Computed values

hybrid DFT (HSE06) predicts that CsPb2F5 [I4/mmm] (-1.6% uniaxial strain along [100]) has a calculated direct gap E<sub>g</sub>,dir of 4.820 eV.
DFT (LDA) gives MgCdZn<sub>2</sub>S<sub>4</sub> [No. 111] a calculated direct gap E<sub>g</sub>,dir of 1.807 eV.
WC predicts that Cu<sub>4</sub>Hg<sub>2</sub>SiGeS<sub>8</sub> [No. 6] (+1% uniaxial strain along [100]) has a calculated direct gap E<sub>g</sub>,dir of 0.506 eV.
r2SCAN+D4 gives NaLiSrSiO4 [I-4] (-1% biaxial strain in the (001) plane) a calculated direct gap E<sub>g</sub>,dir of 5.865 eV.
vdW-DF3-opt2 predicts that Cu<sub>2</sub>ZnCdV<sub>2</sub>O<sub>8</sub> [No. 12] (+1.5% biaxial strain in the (001) plane) has a calculated direct gap E<sub>g</sub>,dir of 1.311 eV.
Measurements on B (amorphous) find a smallest direct gap of 2.08 eV (298 K, onset of direct absorption, tentative assignment, 0.37 um film, optical absorption). r2SCAN+D4 gives alpha-B [No. 166] (-2.4% biaxial strain in the (0001) plane) a calculated direct gap E<sub>g</sub>,dir of 1.474 eV.
Measurements on unstrained ZnO (P63mc) find a band gap of 3.2 eV (bulk). r2SCAN+D4 predicts that wurtzite ZnO [No. 186] (-2.4% biaxial strain in the (10-10) plane) has a calculated direct gap E<sub>g</sub>,dir of 1.233 eV.
Measurements on unstrained ZnSe (sphalerite, F-43m) find a band gap of 2.58 eV (at Γ). TASK gives zinc-blende ZnSe [F-43m] (+3% uniaxial strain along [110]) a calculated direct gap E<sub>g</sub>,dir of 2.720 eV.
Measurements on unstrained Cd2ZnSe3 (alloy, P63mc) find a band gap of 1.99 eV (295 K, photoluminescence). hybrid DFT (HSE06) gives Cd2ZnSe3 [Cmc21] (on the lattice of Cd2ZnS3) a calculated direct gap E<sub>g</sub>,dir of 2.187 eV.
PBEsol0 gives Sc<sub>3</sub>TaO<sub>7</sub> [No. 20] a calculated direct gap E<sub>g</sub>,dir of 5.945 eV.
DFT (r2SCAN) gives InAl2PSb2 [P3m1] (remark: doubtful: the gap is so narrow that the bands may be crossed or inverted) a calculated direct gap E<sub>g</sub>,dir of 0.145 eV.
DFT (r2SCAN) gives NaPbCl<sub>3</sub> [No. 6] a calculated direct gap E<sub>g</sub>,dir of 4.212 eV.
MN15 gives Na2AcLuTe4 [P2/m] a calculated direct gap E<sub>g</sub>,dir of 3.250 eV.
ωB97X predicts that In<sub>2</sub>GaAlP<sub>4</sub> [No. 25] has a calculated direct gap E<sub>g</sub>,dir of 6.530 eV.
GW (G0W0@r2SCAN) gives WMo<sub>3</sub>SSe<sub>7</sub> [No. 156] (at 6 GPa) a calculated direct gap E<sub>g</sub>,dir of 1.495 eV.
hybrid DFT (HSE06) predicts that Sr<sub>2</sub>HfS<sub>4</sub> [No. 55] has a calculated direct gap E<sub>g</sub>,dir of 2.434 eV.
DD-r2SCANH predicts that pyrochlore Sc<sub>2</sub>Si<sub>2</sub>O<sub>7</sub> (at 4 GPa) has a calculated direct gap E<sub>g</sub>,dir of 6.897 eV.
DFT (r2SCAN) gives CsY<sub>2</sub>TlSe<sub>4</sub> [No. 187] a calculated direct gap E<sub>g</sub>,dir of 2.744 eV.
GW (G0W0@r2SCAN) predicts that MgSnBr<sub>6</sub> [No. 148] has a calculated direct gap E<sub>g</sub>,dir of 3.014 eV.
r2SCAN+rVV10+SOC gives SbS2 [C2/m] (-0.5% biaxial strain in the (001) plane) a calculated direct gap E<sub>g</sub>,dir of 0.880 eV.
DD-r2SCANH predicts that MgAg<sub>2</sub>SnS<sub>4</sub> [No. 111] has a calculated direct gap E<sub>g</sub>,dir of 1.737 eV.
In experiments on unstrained ZnS (2H, P63mc), the band gap is 3.89 eV. DFT (r2SCAN) gives wurtzite ZnS [P63mc] (+2% biaxial strain in the (10-10) plane, other dimensions held) a calculated direct gap E<sub>g</sub>,dir of 2.528 eV.
Measurements on CdO (cubic, Fm-3m) find a smallest direct gap of 2.27 eV. hybrid DFT (HSE06) predicts that wurtzite CdO [P63mc] has a calculated direct gap E<sub>g</sub>,dir of 1.054 eV.
hybrid DFT (HSE06) predicts that Cs<sub>2</sub>Ba<sub>2</sub>BiSb [No. 115] has a calculated direct gap E<sub>g</sub>,dir of 1.198 eV.
In experiments on unstrained ScN (rock-salt, Fm-3m), the smallest direct gap is 2.1 eV. HSEsol gives cubic ScN (+4.5% uniaxial strain along [111], other dimensions held) a calculated direct gap E<sub>g</sub>,dir of 1.796 eV, a strain energy E<sub>s</sub> of 32.23 meV/atom and a uniaxial stress (+ tensile, − compressive) of 20.51 GPa.
DFT-PBEsol predicts that SbRhF<sub>6</sub> [No. 148] has a calculated direct gap E<sub>g</sub>,dir of 1.485 eV.
r2SCAN+rVV10 predicts that Sr<sub>2</sub>HgI<sub>4</sub> [No. 166] (on the lattice of Ca2HgI4) has a calculated direct gap E<sub>g</sub>,dir of 3.281 eV.
DD-RSH-CAM+SOC gives Mg2C3 [Pnnm] a calculated direct gap E<sub>g</sub>,dir of 4.042 eV.
DFT-PBEsol gives K2SrSnS4 [I-42m] a calculated direct gap E<sub>g</sub>,dir of 2.413 eV.
DD-r2SCANH predicts that ZrPtGe [No. 216] (at 3 GPa) has a calculated direct gap E<sub>g</sub>,dir of 2.457 eV.
DFT (r2SCAN) gives TlSe-type InGaSe<sub>2</sub> (remark: doubtful: the gap is so narrow that the bands may be crossed or inverted) a calculated direct gap E<sub>g</sub>,dir of 0.075 eV.
HISS predicts that Ga2AlBP4 [R3m] has a calculated direct gap E<sub>g</sub>,dir of 2.056 eV.